{"compound": "Nb6CuP2", "space_group": "P-62m", "method": "PET-MAD-S 1.6 (machine-learned potential)", "mean atomic volume [Å^3/atom]": 16}
{"compound": "YCuSi", "space_group": "P4/nmm", "system": "pressurized to 1.5 GPa", "experiment": "YCuSi (P63/mmc) at ambient pressure: volume = 18.49 Å³/atom (diffraction)", "method": "r²SCAN", "mean atomic volume [Å^3/atom]": 18}
{"compound": "C4H5BrClN3", "space_group": "P-1", "system": "pressurized to 1 GPa", "experiment": "C4H5BrClN3 (P-1) at ambient pressure: volume = 11.97 Å³/atom (158 K, diffraction)", "method": "r²SCAN+D3(BJ)", "mean atomic volume [Å^3/atom]": 11}
{"compound": "Ti5Ta4Cu", "space_group": "P4/mmm", "method": "PBEsol", "mean atomic volume [Å^3/atom]": 16}
{"compound": "ScNiGa", "space_group": "P-62m", "system": "+1.5% uniaxial strain along [1-100]", "method": "r²SCAN", "mean atomic volume [Å^3/atom]": 15}
{"compound": "BeCd2Te3", "space_group": "Cmc21", "method": "PBEsol", "mean atomic volume [Å^3/atom]": 29}
{"compound": "Pt3AgIn2", "space_group": "P4/mmm", "method": "PET-OMAD-S (machine-learned potential)", "mean atomic volume [Å^3/atom]": 17}
{"compound": "EuCoRh4P2", "space_group": "Immm", "method": "r²SCAN", "mean atomic volume [Å^3/atom]": 15}
{"compound": "InAl2GaSb3As", "space_group": "Pm", "method": "HSE06", "mean atomic volume [Å^3/atom]": 29}
{"compound": "Pb7Bi2", "space_group": "P-31m", "method": "PBEsol", "mean atomic volume [Å^3/atom]": 30}
{"compound": "PbZn4Te5", "space_group": "R-3m", "system": "pressurized to 2 GPa", "method": "PET-OMat-S (machine-learned potential)", "mean atomic volume [Å^3/atom]": 25}
{"compound": "Sr4WSnO8", "space_group": "P4/mmm", "method": "MACE-MPA-0 (machine-learned potential)", "mean atomic volume [Å^3/atom]": 15}
{"compound": "Si2CN4", "space_group": "Aea2", "method": "r²SCAN+rVV10", "mean atomic volume [Å^3/atom]": 13}
{"compound": "Au2CoSn", "space_group": "F-43m", "method": "r²SCAN", "remark": "doubtful", "mean atomic volume [Å^3/atom]": 18}
{"compound": "Nb6Cr5Ni", "space_group": "Immm", "system": "uniaxially strained by -3.6% along [001]", "method": "HSE06", "mean atomic volume [Å^3/atom]": 14}
{"compound": "Cs2TlRhF6", "space_group": "Fm-3m", "method": "HSE06", "mean atomic volume [Å^3/atom]": 20}